With r²SCAN, we obtain for TlBF<sub>4</sub> (thallous tetrafluoroborate) (I4<sub>1</sub>/amd, tetragonal) an optical permittivity ε<sub>opt</sub> of 2.18, a lowest optical phonon frequency ω<sub>opt</sub>(Γ) of 14 1/cm and a frequency of the highest optical mode at the Γ point (LO–TO splitting included) of 1151 1/cm. Calculations on marcasite-type osmium diphosphide (Pnnm, orthorhombic) (temperature: 300) with r²SCAN yield a max. principal κ<sub>L</sub> (300 K, BTE, r2SCAN) of 40.38 W/mK, a minimum over directions of the r2SCAN lattice thermal conductivity (LTC) at 300 K of 37.70 W/mK, a r2SCAN anisotropy ratio (max/min) of the lattice thermal conductivity κ<sub>L</sub> at 300 K of 1.1, a Tr(κ<sub>L</sub>)/3 of the isotopically pure material at 300 K (BTE, r2SCAN functional) of 39.79 W/mK, a mean relative phonon linewidth at 300 K (r2SCAN) of 0.5 % and an off-diagonal fraction κ<sub>OD</sub>/κ<sub>L</sub> at 300 K (BTE, r2SCAN) of 0.0 %. Calculations on La<sub>2</sub>Th (R-3m, rhombohedral) with r²SCAN yield a volumetric mass density of 7.94 g cm⁻³, a cohesive energy per atom of 4.59 eV per atom and a DOS at the Fermi level of 1.14 per eV per atom. Calculations on ScInO<sub>3</sub> (R3c, rhombohedral) (temperature: 300) with Boltzmann equation in PET-OMAD, on a structure that the potential relaxed and DFT didn't yield a direction-averaged lattice thermal conductivity at 300 K from the phonon BTE with a machine-learning interatomic potential of 10.66 W/mK, a MLIP-BTE lattice thermal conductivity κ<sub>L</sub> in the best-conducting direction at 300 K of 10.93 W/mK, a lattice thermal conductivity along the least conductive direction at 300 K (BTE, machine-learned potential) of 10.53 W/mK, a ratio of maximum to minimum directional lattice thermal conductivity at 300 K from the Boltzmann transport equation with a machine learning interatomic potential of 1.04, an average lattice thermal conductivity without isotope scattering at 300 K from the Boltzmann transport equation with a machine-learned interatomic potential of 10.67 W/mK and an average phonon broadening relative to mode frequency at 300 K from the BTE with a machine-learning force field of 2.0 %. With r²SCAN+rVV10, we obtain for K<sub>4</sub>Cu<sub>11</sub>Se<sub>13</sub> (I-42m, tetragonal) a volumetric mass density of 4.99 g cm⁻³, a cohesive energy per atom of 3.43 eV per atom and a DOS at the Fermi level of 0.412 per eV per atom. Calculations on Ag<sub>2</sub>ZnTeI<sub>2</sub> (P6<sub>3</sub>mc, hexagonal) with r²SCAN+rVV10, averaged at 300 K yield a ⟨m<sub>h</sub>*⟩ of 1.02 mₑ. With scattering in proportion to the density of states in r²SCAN with spin-orbit coupling, we obtain for SrGaSiH (P3m1, trigonal) (temperature: 600, doping: 20) a Seebeck coefficient at 600 K and an electron concentration of 10²⁰ cm⁻³ with a scattering rate proportional to the density of states of -152 μV K⁻¹ and a Seebeck coefficient α at 600 K for 10²⁰ cm⁻³ hole doping with relaxation time τ ∝ 1/DOS of 98 μV K⁻¹. With PBEsol, Reuss's bound at 300 K, we obtain for Th2Ge (I4/mcm) a B<sub>R</sub> (300 K, PBEsol) of 84 GPa. Calculations on NaVMoO6 (Cm) with r²SCAN yield an optical permittivity ε<sub>opt</sub> of 3.95, a lowest optical phonon frequency ω<sub>opt</sub>(Γ) of 113 1/cm, a frequency of the highest optical mode at the Γ point (LO–TO splitting included) of 1028 1/cm, a lowest polar phonon frequency of 113 1/cm and a static birefringence of 1.94. Calculations on SrPdP (P2<sub>1</sub>3, cubic) with r²SCAN yield a volumetric mass density of 5.63 g cm⁻³, a formation energy with respect to competing phases of 17 meV/atom, a cohesive energy per atom of 4.19 eV per atom and a DOS at the Fermi level of 0.19 per eV per atom. Calculations on AlB2-type NbB2 (P6/mmm) with r²SCAN yield a total magnetic moment per atom of 0.00 μB per atom. Calculations on rhombohedral perovskite PrNiO<sub>3</sub> with r²SCAN (remark: 4f moments left out) yield a total magnetic moment per atom of 0.20 μB per atom. Calculations on Al<sub>4</sub>CO<sub>3</sub>S (Cmc2<sub>1</sub>, orthorhombic) with r²SCAN yield a volumetric mass density of 2.70 g cm⁻³, a formation energy with respect to competing phases of 208 meV/atom and a cohesive energy per atom of 5.67 eV per atom. Calculations on Th2BaSb4Te2 (I4/mmm) with r²SCAN+rVV10 yield a total magnetic moment per atom of 0.00 μB per atom. Calculations on ZrSnTe (P4/nmm, tetragonal) with r²SCAN yield a r2SCAN square-wire resistivity ρ (w = 8 nm, T = 300 K) of 82.5 micro-ohm cm. Calculations on NaLi<sub>2</sub>AlF<sub>6</sub> (R-3, rhombohedral) with r²SCAN, of the electrons alone, at long wavelengths yield a refractive index anisotropy (Δn) of 0.006 and a refractive index n of 1.372. With at 0 K, r²SCAN, we obtain for InAlSe<sub>3</sub> (R3m, rhombohedral) a largest component of the clamped Pockels tensor of 6.27 pm/V, a maximum clamped electro-optic figure of merit n³r of 78.9 pm/V and a largest clamped electro-optic figure of merit n³r/ε with ε along the field of 12.27 pm/V. With GGA-PBE, we obtain for SnB<sub>2</sub>O<sub>3</sub>F<sub>2</sub> (P31m, trigonal) a formation energy of -2.34 eV per atom. Calculations on monoclinic LiYO<sub>2</sub> with r²SCAN+rVV10 yield a mean atomic volume of 12.8 Å^3/atom. In the lab, it shows a volume of 12.87 Å³/atom (diffraction). Calculations on Na<sub>5</sub>Zr<sub>2</sub>F<sub>13</sub> (C2/m, monoclinic) with r²SCAN yield a total magnetic moment per atom of 0.00 μB per atom. With HSE06, we obtain for MgSb2O6 (P312) a total magnetic moment per atom of 0.00 μB per atom. With HSE06, we obtain for Na<sub>2</sub>AgAs (Cmcm, orthorhombic) a calculated smallest direct gap of 1.25 eV. With rev-vdW-DF2, we obtain for Rb<sub>2</sub>O (rubidium(I) oxide) (P-3m1, trigonal) a formation energy of -1.03 eV per atom. In experiments on Rb2O (Fm-3m), the formation enthalpy is -339 kJ/mol (298 K). With r²SCAN+rVV10, we obtain for SnBH<sub>3</sub>S (P3m1, trigonal) a calculated smallest direct gap of 2.59 eV. Calculations on BaNi<sub>2</sub>Ge<sub>2</sub> (I4/mmm, tetragonal) with r²SCAN, from the Fermi surface yield a ⟨ħω_p⟩ of 4.57 eV. With r²SCAN+rVV10, we obtain for monoclinic potassium chlorostannate a calculated VBM–CBM gap of 3.26 eV. Calculations on NaHgP (P6<sub>3</sub>mc, hexagonal) with r²SCAN yield a formation energy of -0.28 eV per atom. Calculations on SrNiSn<sub>3</sub> (I4mm, tetragonal) with r²SCAN yield a width of the energy window where the principal components of Re ε differ in sign of 0.00 eV, a metric chroma (C*) of 4, a CIELAB L* of 82, an a* (redness/greenness) of -2, a yellowness (b*) of 4 and a minimum principal-axis plasma energy ħω_p,min of 3.79 eV. Calculations on LaLuCCl<sub>2</sub> (P3m1, trigonal) with r²SCAN+D4 yield a total magnetic moment per atom of 0.00 μB per atom. Calculations on SrAgGe (P6<sub>3</sub>/mmc, hexagonal) with r²SCAN+rVV10 yield a largest atomic magnetic moment of 0.14 μB, a J<sub>s</sub> of 0.07 T, an absolute value of the spin polarization at E<sub>F</sub> of 52 % and a min(E<sub>non</sub>-FM) − E<sub>FM</sub> of 17 meV per magnetic atom. With PBEsol, averaged at 300 K, we obtain for CaGeN2 (Pna21) a ⟨m<sub>h</sub>*⟩ of 3.46 mₑ. With PBEsol, quasi-harmonic to first order, we obtain for Pd<sub>5</sub>Ga<sub>3</sub> (Cmmm, orthorhombic) an α<sub>L</sub> (directional mean, 300 K, PBEsol) of 14.1 10⁻⁶/K, an average α<sub>L</sub> (PBEsol, 300–1000 K) of 14.6 10⁻⁶/K, a GGA-PBEsol mean Grüneisen coefficient at 300 K of 2.59 and an isochoric thermal pressure coefficient at 300 K calculated with the PBEsol functional of 7.22 MPa/K.